Crystal; Symmetry; Case; lab value; Method; Remark; Result
Sn₂AlAgK₄; C2/m; -; -; DFT-PBEsol; -; "ρ 3.194 g/cm3; mean NN distance 3.142 Å; lattice constant a 8.360 Å; lattice parameter b 10.78 Å; lattice parameter c 6.106 Å; lattice parameter β (conventional cell) 92.46 deg"
Fe₃Si; Pm3̄m; cell parameters taken from Fe₃Ge; unstrained Fe3Si (DO3 ordered, Fm-3m): ordered moment 1.35 μB (for Fe, polarized neutron diffraction); DFT-r2SCAN; -; "DOS within ~0.2 eV of E_F 0.410 states/eV per atom; avg. Fermi velocity v_F 5.141 10⁵ m/s; spin polarization near the Fermi level 1.49 %; maximum site-projected spin moment 2.712 μB"
In₃ScO₆; R3; -; -; DFT (LDA); doubtful; direction-averaged hole mass m_h (harmonic mean) 1.950 mₑ
rock-salt AgCl; Fm3̄m; -; shear modulus 8.1 GPa (rocksalt), Young's modulus 20 GPa, C11 60.1 GPa (NaCl type, single crystal, 298 K), C12 36.2 GPa (NaCl type, single crystal, 298 K), C44 6.25 GPa (single crystal, 293 K, ultrasonic); DFT-PBEsol; -; "G_H 7.74 GPa; E_Hill 22.21 GPa; elastic stiffness constant C11 77.88 GPa; elastic stiffness constant C12 46.70 GPa; elastic stiffness constant C44 4.64 GPa"
GeSiO₄; P2₁; -2.4% biaxial strain parallel to (100); -; PET-OMat-S (machine-learned potential); -; volume per atom 14.8 Å3/atom
Ag2PbBiI; P3m1; -; -; rev-vdW-DF2; doubtful: the gap is so narrow that the bands may be crossed or inverted; calculated bandgap 0.14 eV
NbTaO₄; Cmmm; -; -; DFT-PBE; -; "lattice constant a 7.029 Å; lattice parameter b 7.034 Å; lattice parameter c 2.905 Å; ρ 7.811 g/cm3; mean NN distance 2.029 Å; shortest center-to-vertex distance in the Nb coordination polyhedron 2.042 Å"
Ga₄InN₄Sb; R3m; -; -; MACE-MPA-0 (machine-learned potential); -; volume per atom 16.1 Å3/atom
alpha-Si₃N₄; -; -2.25% equibiaxial strain in (0001), other strain components zero; unstrained Si3N4 (P31c): optical gap 5.6 eV (powder, diffuse reflectance edge); GLLB-SC; -; calculated E_g^dir 8.055 eV
Cd3SeTe2; Imm2; +2.25% biaxial strain in the (001) plane; -; DFT-PBEsol; -; "lattice constant a 4.604 Å; lattice parameter b 13.80 Å; lattice parameter c 6.136 Å; ρ 5.720 g/cm3; mean NN distance 2.710 Å; shortest center-to-vertex distance in the Se coordination polyhedron 2.651 Å"
Y2TaNbO8; C2; +1.5% uniaxial strain along [010]; -; PW91; -; volume per atom 12.6 Å3/atom
WS₂; -; 2D sheet, ε_biax = +1% in plane; -; PET-MAD-S 1.6 (machine-learned potential); -; "E_strain 3.723 meV per atom; avg. in-plane σ_2D (tension > 0) 1.999 N/m"
cubic PbCsCl₃; Pm3̄m; +1.6% biaxial strain parallel to (111); -; DFT-PBE; -; "E_strain 1.425 meV per atom; mean biaxial stress (tension positive) 0.379 GPa"
HfS2; P42/nmc; -; HfS2 (P-3m1): density 6.03 g/cm³; DFT-PBE; -; "ρ 6.567 g/cm3; mean NN distance 2.528 Å; lattice constant a 4.374 Å; lattice parameter c 6.412 Å; average distance from the S site to its 2 nearest neighbors 2.528 Å"
Al₂InPAs₂; Imm2; -2.4% biaxial strain parallel to (010); -; DFT-PBE; -; static ε_r 12.4
Te; Pm-3m; -3.6% biaxial strain in the (001) plane, other dimensions held; -; DFT (LDA); doubtful: it includes the strain energy of another functional's geometry; E_strain 0.635 meV per atom
CuNd₂O₄; I4/mmm; +1.5% uniaxial deformation along [100]; unstrained CuNd2O4 (I4/mmm): ordered moment 1.3 μB (for Nd, 0.4 K, neutron diffraction); DFT-PBEsol; -; "DOS within ~0.2 eV of E_F 1.633 states/eV per atom; spin polarization near the Fermi level 95.38 %; maximum site-projected spin moment 2.721 μB; E_strain 1.618 meV per atom; stress along the uniaxial loading direction (positive for tension) 2.848 GPa"
W3Pt; Pm-3m; -; -; DFT (LDA); -; "DOS within ~0.2 eV of E_F 0.727 states/eV per atom; avg. Fermi velocity v_F 6.516 10⁵ m/s; G_H 140.0 GPa; E_Hill 370.2 GPa; elastic stiffness constant C11 450.1 GPa; elastic stiffness constant C12 296.2 GPa"
inverse perovskite PbBa₃O; -; -2.4% equibiaxial strain in (001), other strain components zero; -; r2SCAN+D3(BJ); -; "E_strain 13.34 meV per atom; mean biaxial stress (tension positive) -2.724 GPa"
Ga₂In₃P₅; I4̄m2; -2.4% uniaxial deformation along [100]; -; PET-MAD-S 1.6 (machine-learned potential); -; "E_strain 4.461 meV per atom; stress along the uniaxial loading direction (positive for tension) -2.565 GPa"
RhIr; Pmmm; -0.5% uniaxial deformation along [001]; -; DFT-r2SCAN; -; "DOS within ~0.2 eV of E_F 1.075 states/eV per atom; E_strain 0.599 meV per atom; stress along the uniaxial loading direction (positive for tension) -2.653 GPa"
hcp La; P6₃/mmc; -; La (Fm-3m): volume 37.13 Å³/atom (diffraction); r2SCAN+rVV10; -; volume per atom 37.1 Å3/atom
B₃PAsSb; Cm; -; -; DFT-PBEsol; doubtful; "⟨ε_∞⟩ 10.55; long-wavelength refractive index n_∞ averaged over polarisation directions 3.248"
Mo₂WNb₂; C2/m; -; -; DFT-PBEsol; -; volume per atom 16.2 Å3/atom